Computed values

When W2MoGe6 in C222 is calculated with PET-OMAD-S (machine-learned potential), the arithmetic mean of the Voigt and Reuss shear moduli is 109.1 GPa, the VRH Young's modulus is 272.8 GPa, the Poisson's ratio (Voigt–Reuss–Hill average) is 0.250, the longitudinal sound velocity vl (polycrystalline) is 5.414 km s⁻¹, the polycrystalline transverse sound velocity is 3.124 km s⁻¹ and the ΘD (elastic) is 420.1 K. We ran MACE-MPA-0 (machine-learned potential) on HfZnGa2 in #123 and found that its arithmetic mean of the Voigt and Reuss shear moduli is 66.77 GPa, its VRH Young's modulus is 170.8 GPa, its C11 is 200.1 GPa, its C12 is 88.07 GPa, its C13 is 93.81 GPa and its C33 is 207.0 GPa. We ran MACE-MPA-0 (machine-learned potential) on Mg6Ir2Ag in P-3m1 and found that its arithmetic mean of the Voigt and Reuss shear moduli is 29.87 GPa, its VRH Young's modulus is 80.06 GPa, its C11 is 153.5 GPa, its C12 is 71.44 GPa, its C13 is 41.59 GPa and its C33 is 141.2 GPa. We ran MEAM (force field) on CrMn2Fe in #225 (remark: doubtful: the cell is unstable against strain in DFT) and found that its arithmetic mean of the Voigt and Reuss shear moduli is 68.21 GPa, its VRH Young's modulus is 178.8 GPa, its C11 is 209.5 GPa, its C12 is 130.9 GPa, its C44 is 98.68 GPa and its Poisson's ratio (Voigt–Reuss–Hill average) is 0.310. We ran PET-MAD-S 1.6 (machine-learned potential) on Ru2As3Bi in #6 and found that its arithmetic mean of the Voigt and Reuss shear moduli is 98.81 GPa, its VRH Young's modulus is 240.5 GPa, its Poisson's ratio (Voigt–Reuss–Hill average) is 0.217, its longitudinal sound velocity vl (polycrystalline) is 5.388 km s⁻¹, its polycrystalline transverse sound velocity is 3.240 km s⁻¹ and its ΘD (elastic) is 402.0 K. When ZnTeSe2 in #12 (on the lattice of HgTeSe2) is calculated with rev-vdW-DF2, the arithmetic mean of the Voigt and Reuss shear moduli is 10.59 GPa, the VRH Young's modulus is 24.40 GPa and the Poisson's ratio (Voigt–Reuss–Hill average) is 0.152. When NbVPt2 in #123 is calculated with PET-OMat-S (machine-learned potential), the arithmetic mean of the Voigt and Reuss shear moduli is 119.4 GPa, the VRH Young's modulus is 304.7 GPa, the C11 is 463.4 GPa, the C12 is 67.78 GPa, the C13 is 148.2 GPa and the C33 is 382.9 GPa. When VIn2AlO6 in R3 is calculated with CHGNet 0.3.0 (machine-learned potential), the arithmetic mean of the Voigt and Reuss shear moduli is 53.88 GPa, the VRH Young's modulus is 144.4 GPa, the C11 is 258.6 GPa, the C12 is 140.9 GPa, the C13 is 105.1 GPa and the C33 is 177.5 GPa. When Au7Cu2 in P-31m is calculated with EAM (force field), the arithmetic mean of the Voigt and Reuss shear moduli is 33.90 GPa, the VRH Young's modulus is 95.07 GPa, the C11 is 219.2 GPa, the C12 is 140.4 GPa, the C13 is 127.2 GPa and the C33 is 232.5 GPa. We ran PBEsol on RbCuC2 in #131 and found that its arithmetic mean of the Voigt and Reuss shear moduli is 14.14 GPa, its VRH Young's modulus is 36.78 GPa, its C11 is 176.1 GPa, its C12 is 3.88 GPa and its C13 is 7.61 GPa. We ran WC on Cu2GeS2Te in Imm2 and found that its arithmetic mean of the Voigt and Reuss shear moduli is 29.80 GPa, its VRH Young's modulus is 78.65 GPa, its Poisson's ratio (Voigt–Reuss–Hill average) is 0.320, its longitudinal sound velocity vl (polycrystalline) is 4.654 km s⁻¹, its polycrystalline transverse sound velocity is 2.397 km s⁻¹ and its ΘD (elastic) is 290.2 K. When WPt2Al4 in #166 is calculated with MACE-MPA-0 (machine-learned potential), the arithmetic mean of the Voigt and Reuss shear moduli is 84.27 GPa, the VRH Young's modulus is 219.4 GPa, the C11 is 303.9 GPa, the C12 is 140.3 GPa, the C13 is 122.8 GPa and the C33 is 283.7 GPa. When PtAgSn6 in R-3 is calculated with PET-OMAD-S (machine-learned potential), the arithmetic mean of the Voigt and Reuss shear moduli is 10.57 GPa, the VRH Young's modulus is 29.99 GPa, the C11 is 88.08 GPa, the C12 is 60.34 GPa, the C13 is 55.76 GPa and the C33 is 60.07 GPa. When SrIr2In9 in #191 is calculated with MACE-MPA-0 (machine-learned potential), the arithmetic mean of the Voigt and Reuss shear moduli is 16.86 GPa, the VRH Young's modulus is 45.85 GPa, the C11 is 86.96 GPa, the C12 is 64.42 GPa, the C13 is 38.24 GPa and the C33 is 59.60 GPa. When HgMg6Te7 in I-4m2 is calculated with MACE-MPA-0 (machine-learned potential), the arithmetic mean of the Voigt and Reuss shear moduli is 12.26 GPa, the VRH Young's modulus is 32.85 GPa, the C11 is 54.12 GPa, the C12 is 19.42 GPa, the C13 is 29.08 GPa and the C33 is 43.76 GPa. We ran PET-OMat-S (machine-learned potential) on La2NiLiSn4 in Amm2 and found that its arithmetic mean of the Voigt and Reuss shear moduli is 30.59 GPa, its VRH Young's modulus is 78.55 GPa, its Poisson's ratio (Voigt–Reuss–Hill average) is 0.284, its longitudinal sound velocity vl (polycrystalline) is 3.829 km s⁻¹, its polycrystalline transverse sound velocity is 2.104 km s⁻¹ and its ΘD (elastic) is 240.2 K. We ran PET-OMat-S (machine-learned potential) on In4NP2As in C2 and found that its arithmetic mean of the Voigt and Reuss shear moduli is 31.18 GPa, its VRH Young's modulus is 80.49 GPa, its maximum zone-centre phonon frequency ω_max of the modelled cell is 440.4 cm-1, its ΔE relative to the Pmm2 ordered structure (29% unlike pairs) is -23.60 meV atom⁻¹, its Poisson's ratio (Voigt–Reuss–Hill average) is 0.291 and its theoretical Vickers hardness (Hv, empirical model) is 4.709 GPa. We ran MACE-MPA-0 (machine-learned potential) on Co2Cu2NiAl5 in P-1 and found that its arithmetic mean of the Voigt and Reuss shear moduli is 65.29 GPa, its VRH Young's modulus is 172.5 GPa, its Poisson's ratio (Voigt–Reuss–Hill average) is 0.321, its longitudinal sound velocity vl (polycrystalline) is 6.450 km s⁻¹, its polycrystalline transverse sound velocity is 3.310 km s⁻¹ and its ΘD (elastic) is 479.2 K. When Sr2Se3 in P-1 is calculated with PET-OMAD-S (machine-learned potential), the arithmetic mean of the Voigt and Reuss shear moduli is 16.53 GPa, the VRH Young's modulus is 43.65 GPa, the Poisson's ratio (Voigt–Reuss–Hill average) is 0.321, the longitudinal sound velocity vl (polycrystalline) is 3.649 km s⁻¹, the polycrystalline transverse sound velocity is 1.875 km s⁻¹ and the ΘD (elastic) is 203.2 K. When NiAs-type magnesium selenide in #194 is calculated with optB88-vdW, the arithmetic mean of the Voigt and Reuss shear moduli is 34.90 GPa, the VRH Young's modulus is 88.43 GPa, the C11 is 110.9 GPa, the C12 is 46.04 GPa and the C13 is 27.68 GPa. When Hf2Al in Cmcm is calculated with MACE-MPA-0 (machine-learned potential), the arithmetic mean of the Voigt and Reuss shear moduli is 44.16 GPa, the VRH Young's modulus is 116.9 GPa, the Poisson's ratio (Voigt–Reuss–Hill average) is 0.323, the longitudinal sound velocity vl (polycrystalline) is 3.978 km s⁻¹, the polycrystalline transverse sound velocity is 2.033 km s⁻¹ and the ΘD (elastic) is 250.2 K. When V6WMn in Cmmm is calculated with PET-OMat-S (machine-learned potential), the arithmetic mean of the Voigt and Reuss shear moduli is 43.55 GPa, the VRH Young's modulus is 121.7 GPa, the Poisson's ratio (Voigt–Reuss–Hill average) is 0.397, the longitudinal sound velocity vl (polycrystalline) is 5.500 km s⁻¹, the polycrystalline transverse sound velocity is 2.270 km s⁻¹ and the ΘD (elastic) is 322.2 K. We ran MACE-MPA-0 (machine-learned potential) on FeSbO4 in I41md and found that its arithmetic mean of the Voigt and Reuss shear moduli is 81.98 GPa, its VRH Young's modulus is 207.6 GPa, its Poisson's ratio (Voigt–Reuss–Hill average) is 0.266, its longitudinal sound velocity vl (polycrystalline) is 6.691 km s⁻¹, its polycrystalline transverse sound velocity is 3.778 km s⁻¹ and its ΘD (elastic) is 552.0 K. When ordered In0.5Al0.5P0.5Sb0.5 in #115 (on the lattice of InGaPSb) is calculated with PBEsol, the arithmetic mean of the Voigt and Reuss shear moduli is 29.38 GPa, the VRH Young's modulus is 75.95 GPa, the C11 is 108.9 GPa, the C12 is 28.09 GPa and the C13 is 47.13 GPa. We ran PET-OMat-S (machine-learned potential) on CrTa4NbSi6 in #10 and found that its arithmetic mean of the Voigt and Reuss shear moduli is 36.08 GPa, its VRH Young's modulus is 99.10 GPa, its Poisson's ratio (Voigt–Reuss–Hill average) is 0.373, its longitudinal sound velocity vl (polycrystalline) is 4.542 km s⁻¹, its polycrystalline transverse sound velocity is 2.042 km s⁻¹ and its ΘD (elastic) is 268.9 K. We ran MACE-MPA-0 (machine-learned potential) on β-yttrium disilicate in #12 and found that its arithmetic mean of the Voigt and Reuss shear moduli is 57.62 GPa, its VRH Young's modulus is 151.0 GPa, its Poisson's ratio (Voigt–Reuss–Hill average) is 0.310, its longitudinal sound velocity vl (polycrystalline) is 7.348 km s⁻¹, its polycrystalline transverse sound velocity is 3.853 km s⁻¹ and its ΘD (elastic) is 539.4 K. Measurements on it find a shear modulus of 65 GPa, a Young's modulus of 170 GPa and a Poisson's ratio of 0.32. When ordered Hf0.25Zr0.75PtPd2 in #139 is calculated with PET-OMat-S (machine-learned potential), the arithmetic mean of the Voigt and Reuss shear moduli is 84.87 GPa, the VRH Young's modulus is 220.8 GPa, the C11 is 272.5 GPa, the C12 is 152.6 GPa, the C13 is 137.9 GPa and the C33 is 265.1 GPa. When Nb7Cr in I4/mmm is calculated with MACE-MPA-0 (machine-learned potential), the arithmetic mean of the Voigt and Reuss shear moduli is 17.90 GPa, the VRH Young's modulus is 51.99 GPa, the C11 is 214.4 GPa, the C12 is 199.0 GPa, the C13 is 127.8 GPa and the C33 is 288.1 GPa. We ran MACE-MPA-0 (machine-learned potential) on Hf2CrZn in #123 (on the lattice of Ti2CrZn) and found that its arithmetic mean of the Voigt and Reuss shear moduli is 57.94 GPa, its VRH Young's modulus is 161.2 GPa, its C11 is 332.3 GPa, its C12 is 188.4 GPa, its C13 is 230.2 GPa and its C33 is 259.5 GPa. When Cd2Hg2Te3S in P1 is calculated with Stillinger-Weber (force field), the arithmetic mean of the Voigt and Reuss shear moduli is 19.49 GPa, the VRH Young's modulus is 51.36 GPa, the Poisson's ratio (Voigt–Reuss–Hill average) is 0.318, the longitudinal sound velocity vl (polycrystalline) is 3.255 km s⁻¹, the polycrystalline transverse sound velocity is 1.683 km s⁻¹ and the ΘD (elastic) is 177.8 K. When Rh3CoCu6Al2 in Cm is calculated with SevenNet-0 (machine-learned potential), the arithmetic mean of the Voigt and Reuss shear moduli is 33.38 GPa, the VRH Young's modulus is 93.20 GPa, the Poisson's ratio (Voigt–Reuss–Hill average) is 0.396, the longitudinal sound velocity vl (polycrystalline) is 4.728 km s⁻¹, the polycrystalline transverse sound velocity is 1.961 km s⁻¹ and the ΘD (elastic) is 282.4 K. When Mg2Y2O5 in #194 (on the lattice of Mg2Sc2O5) is calculated with r2SCAN, the arithmetic mean of the Voigt and Reuss shear moduli is 41.05 GPa, the VRH Young's modulus is 116.0 GPa, the C11 is 329.3 GPa, the C12 is 285.4 GPa and the C13 is 127.2 GPa.